Simulation summary

GGA-PBEsol run on Pt5Au (P4/mmm) finished: cell volume per atom = 15.4 Å^3/atom
HSE run on LaIr2 (Fd-3m) finished: B0 = 192 GPa
WC run on CsCl-type LaIn (Pm-3m) finished: elastic stiffness constant C44 = 39.52 GPa, νH = 0.333, speed of sound (longitudinal, polycrystalline) = 3.404 km/s, polycrystalline shear wave velocity = 1.702 km/s, θD from the mean sound velocity = 183.9 K
HISS run on carbon dioxide-III (Cmce), under an applied pressure of 8 GPa finished: computed smallest valence-to-conduction band gap at the same k-point = 10.21 eV, orientationally averaged effective hole mass (harmonic average) = 1.816 m0
LMBJ run on Y2AsPO6 (R3m) finished: CBM effective mass = 1.84 m0
GGA-PBEsol run on MoPt4Ni3 (I4/mmm), under an applied pressure of 4.5 GPa finished: computed band gap = 0.00 eV
HSE run on InBi (P4/mmm), at 4 GPa finished: computed band gap = 0.00 eV
WC run on PbVO3 (P21/m), magnetic ordering: ferromagnetic finished: largest local magnetic moment (spin contribution) = 0.957 μB
MACE-MPA-0 (machine-learned potential) run on ZnPb4S5 (R-3m) finished: ΔHf = -0.49 eV atom⁻¹
GGA-PBEsol run on orthorhombic barium disilicide, +0.75% equibiaxial strain in (010) finished: orientationally averaged effective hole mass (harmonic average) = 0.461 m0, energy relative to the unstrained structure = 0.597 meV/atom, average in-plane stress (tensile positive) = 0.459 GPa
optB88-vdW run on MgZnHg2Te4 (I-42m) finished: cell volume per atom = 34.4 Å^3/atom
GGA-PBEsol run on Hf4FeCu3 (Pmmm) finished: unit-cell parameter a = 3.114 angstrom, lattice parameter b = 4.531 angstrom, lattice parameter c = 9.017 angstrom, density ρ = 12.54 g cm⁻³, mean nearest-neighbour (NN) spacing = 2.699 angstrom
MACE-MPA-0 (machine-learned potential) run on tungsten trioxide (Pbcn), under an applied pressure of 12 GPa finished: cell volume per atom = 12.3 Å^3/atom; vs experimental value: WO3 (P21/c) at ambient pressure: volume 13.22 Å³/atom (diffraction)
MACE-MPA-0 (machine-learned potential) run on As5P, 2D sheet finished: lowest optical phonon frequency at Γ (imaginary shown as negative) = 25.80 1/cm
GGA-PBEsol run on NaLiGeTeO6 (R3), under biaxial strain of +2% in the (0001) plane, other dimensions fixed finished: orientationally averaged effective hole mass (harmonic average) = 4.487 m0, energy relative to the unstrained structure = 8.649 meV/atom, average in-plane stress (tensile positive) = 6.131 GPa
AM05 run on LiZrPdTl (P-43m) finished: mean density of states in a window of roughly ±0.4 eV centred on EF = 0.340 states/eV per atom